First-principles data

r2SCANh run on scheelite-type barium molybdate(VI) (space group I4₁/a, #88), neutral vacant oxygen site finished: net magnetic moment of the vacancy supercell relative to the pristine supercell = 0.00 μ_B
r2SCAN+rVV10 run on CuSr₂O₂Br (space group R3̄m, #166) finished: position of the hole polaron level relative to the valence band edge = 1.05 eV, self-trapping energy for holes = 0.47 eV
r²SCAN run on Ga₂Ta₅Si (space group I4/mcm, #140) finished: crystal density = 13.62 g/cm^3, E_compound − E_competing phases = 33 meV/atom, cohesive energy Ec = 6.70 eV per atom, DOS at EF = 0.40 per eV per atom
r2SCAN+rVV10 run on Cd3ZnS4 (space group I-42m) finished: elastic shear modulus = 20 GPa, E = 54 GPa
RPBE run on RhNi₃Ge₄(102) (space group P2₁/m, #11), NSP calculation finished: electron work function = 4.66 eV
an estimate of Ce³⁺'s light (PBEsol ΔSCF and a learned potential's force constants) run on BaSi₄O₉ (space group P321, #150) finished: Ce(III) luminescence Stokes shift (est.) = 0.16 eV, estimated spectral width of each of the two luminescence bands of trivalent cerium at room temperature = 167 meV
r2SCAN+rVV10 run on silicon monoarsenide(0001) (space group P6₃/mmc, #194) finished: ionization energy = 5.43 eV
r²SCAN run on Ga₅ZnIr₆ (space group Immm, #71) finished: compression modulus = 247 GPa